With GGA-PBEsol, we obtain for the (100) surface plane of CuIn2AsS2 (I-4m2, #119) (8.1 Å film) an ionization potential of 4.82 eV.

With r²SCAN, we obtain for Ir10CoNi (Cm, #8) a density of states within about 0.4 eV of the Fermi level of 1.154 states/eV per atom, a spin polarisation near the Fermi level of -1.56 % and a largest spin moment on one atom of 2.051 μB.

With LDA, we obtain for S on the O site (4-fold site) in CaIrO3 (Cmcm, #63) (1 in 18) (remark: doubtful: it includes the strain energy of another functional's geometry) a substitution energy of 3.86 eV.

With r²SCAN, we obtain for the (100) surface plane of Zn2Sn2GeO8 (C2/m, #12) (15.6 Å film) an electron affinity of 5.32 eV.

With GGA-PBEsol, we obtain for the (11-20) surface of CoNi4Cu3 (P3m1) (6.2 Å film) a work function of 4.62 eV.

Calculations on the (111) surface of K2Po (Fm-3m) (14.3 Å film) with r²SCAN yield an ionization potential of 3.60 eV.

With r²SCAN, we obtain for the (110) surface plane of WTiO4 (I41md, #109) (7.1 Å film) a surface energy of 1.07 J/m².

Calculations on Cd on the Ag site in SrAg2Al5 (Immm, #71) (1 in 8) with r²SCAN yield a substitution energy of 0.62 eV.

With r²SCAN, we obtain for the (10-10) surface of V2FePt6 (P-62m) (19.1 Å film) (remark: not the ground state) a work function of 5.02 eV.

With r2SCAN+D3(BJ), we obtain for a neutral Bi vacancy in RbInBiH (R3m, #160) (32-atom cell) (remark: doubtful: the moment doesn't fit the electron count, so bands are partly filled on this k-mesh) a net spin moment of the cell of 0.555 μB and a largest spin moment on one atom of 0.019 μB.

Calculations on the (100) surface plane of Ni4InSn6 (I-42m, #121) (10.1 Å film) with HSE06 yield a density of states within about 0.2 eV of the Fermi level of 0.453 states/eV per atom.

Calculations on LaYCu2Si2 (P-3m1, #164) with r2SCAN+D3(BJ)-ATM yield a formation energy of -0.72 eV per atom.

Experiment gives Ni2MnIn (Fm-3m) an ordered moment of 3.7 μB (for Mn, 15 K, XMCD). With AM05, we obtain for Ni2MnIn (Fm-3m, #225) a density of states within about 0.2 eV of the Fermi level of 0.681 states/eV per atom, a mean Fermi velocity of 4.584 10⁵ m/s, a spin polarisation near the Fermi level of -32.60 % and a largest spin moment on one atom of 3.527 μB.

Calculations on Lu at a substitutional site in Pt (I4/mmm, #139) (1 in 36) with HSE12s yield a density of states within about 0.4 eV of the Fermi level of 1.050 states/eV per atom.

With GGA-PBEsol, we obtain for RuIr2Co2 (P-3m1, #164) a volume of 12.7 Å³ per atom.

With LDA, we obtain for WAl5 (P6322) a density of states within about 0.4 eV of the Fermi level of 0.187 states/eV per atom.

With HSEsol, we obtain for Co on the Zr site (3-fold site) in hexagonal ZrO (P-62m, #189) (1 in 18) a density of states within about 0.4 eV of the Fermi level of 0.167 states/eV per atom.

Calculations on ThCr2Si2-type SrCo2Si2 (I4/mmm, #139) with OFR2 yield a density of states within about 0.2 eV of the Fermi level of 0.398 states/eV per atom.

In the lab, YFe4Ge2 (Pnnm) shows an ordered moment of 0.63 μB (polycrystal, for Fe, 1.5 K, neutron powder diffraction). Calculations on YFe4Ge2 (P42/mnm, #136) with r²SCAN yield a density of states within about 0.4 eV of the Fermi level of 0.667 states/eV per atom, a spin polarisation near the Fermi level of -22.02 % and a largest spin moment on one atom of 2.397 μB.

With HSE06, we obtain for the (010) surface of LaIrZn (Pnma) (8.3 Å film) a density of states within about 0.2 eV of the Fermi level of 0.309 states/eV per atom.

With GGA-PBEsol, we obtain for the (001) surface plane of VCr2 (I4/mmm, #139) (17.2 Å film) a density of states within about 0.2 eV of the Fermi level of 0.630 states/eV per atom, a spin polarisation near the Fermi level of 8.35 % and a largest spin moment on one atom of 1.966 μB.

With r²SCAN, we obtain for Bi on the Si site (site 1 of 3) in CaSiO3-walstromite (1 in 6) a substitution energy of 8.07 eV.

Calculations on Sb substituting for Se (next to 3 Zr) in ZrSn3S6Se2 (P3m1) (1 in 6) with r2SCAN+D3(BJ) (remark: doubtful: the moment doesn't fit the electron count, so bands are partly filled on this k-mesh) yield a net spin moment of the cell of 0.750 μB and a largest spin moment on one atom of 0.252 μB.

Calculations on the (010) surface plane of Ir2Rh3 (P21/m, #11) (3.8 Å film) with TM yield a density of states within about 0.2 eV of the Fermi level of 2.013 states/eV per atom.

With LDA, we obtain for the (110) surface plane of MoNiCu2 (P4mm, #99) (5.5 Å film) (remark: doubtful) a density of states within about 0.2 eV of the Fermi level of 0.993 states/eV per atom.

Calculations on a neutral vanadium vacancy (next to 4 Al, 2 Co and 8 V) in V2CoAl (I4/mmm, #139) (32-atom cell, from the pure elements) with r2SCAN+rVV10 (remark: doubtful) yield a formation energy of 2.65 eV.

With r²SCAN, we obtain for the (001) surface plane of RhPtPd4 (C2/m, #12) (8.4 Å film) a work function of 5.24 eV.

With LDA, we obtain for K2MgCoH6 (P-3, #147) a density of states within about 0.4 eV of the Fermi level of 0.254 states/eV per atom.

Calculations on Mg substituting for Li (site 1 of 2) in Li2ZnGeSe4 (Pc) (1 in 8) with HSE06 (remark: doubtful: it includes the strain energy of another functional's geometry) yield a substitution energy of 1.04 eV.

Calculations on Mg6IrZn (I4/mmm, #139) with HSE06 yield a density of states within about 0.4 eV of the Fermi level of 0.267 states/eV per atom, a shear modulus (Hill average) of 31.57 GPa, a Young's modulus (Hill average) of 79.89 GPa, an elastic constant C11 of 119.3 GPa, an elastic constant C12 of 17.02 GPa and an elastic constant C13 of 46.65 GPa.

Calculations on a neutral Ni vacancy (site 2 of 2) in CoPtNi6 (P-6m2, #187) (24-atom cell) with HSE06 (remark: doubtful: the cells may be in different spin or electronic states, so their differences needn't come from the stated change) yield a density of states within about 0.4 eV of the Fermi level of 0.278 states/eV per atom, a spin polarisation near the Fermi level of -24.17 %, a net spin moment of the cell of 21.87 μB and a largest spin moment on one atom of 2.245 μB.

Calculations on the (11-20) surface plane of NaLiBe2P2 (P-3m1, #164) (3.6 Å film) with HSEsol yield an ionization potential of 4.63 eV.